DFT results

Q: What does PBE+D3(BJ) give for an ultrathin sheet of Ga6Te3Se2S (uniaxially strained by +6% along a shortest lattice vector) (remark: doubtful)?
A: The ionization potential is 5.48 eV.

Q: What does rev-vdW-DF2 give for ordered Hf0.25Zr0.5Ti0.25Se2 (P2/m) (+1% biaxial strain in (100), no Poisson relaxation)?
A: The density of states within about 0.4 eV of the Fermi energy is 0.229 states/eV per atom, the strain-induced change in total energy is 1.678 meV atom⁻¹ and the mean biaxial stress (tension positive) is 1.248 GPa.

Task: estimate the DFT-PBEsol result for Cd4S3Te (P3m1) (remark: without LO-TO splitting).
Answer: highest optical phonon frequency at Γ 290 cm-1

Task: estimate the DFT (LDA) result for FeCoNi2 (C2/m) (remark: doubtful).
Answer: density of states within about 0.2 eV of the Fermi energy 1.250 states/eV per atom

Task: estimate the DFT (LDA) result for t-tellurium (-1.5% biaxial strain in (10-10), no Poisson relaxation).
Answer: strain-induced change in total energy 5.271 meV atom⁻¹ and mean biaxial stress (tension positive) -1.854 GPa

Q: What does MACE-MPA-0 (machine-learned potential) give for Fe2Co3PdNi2 (Pmm2)?
A: The cell volume per atom is 11.9 Å^3/atom.

Q: What does SCAN give for NiAs-type chromium antimonide (biaxially strained by +1.2% in the (10-10) plane)?
A: The theoretical bandgap energy is 0.00 eV.
Measurements on unstrained CrSb (P63/mmc) find a band gap of 0 eV (metallic, no gap).

Q: What does SevenNet-l3i5 (machine-learned potential) give for V6FeAu (Pm-3)?
A: The formation energy from the elements is -0.08 eV atom⁻¹.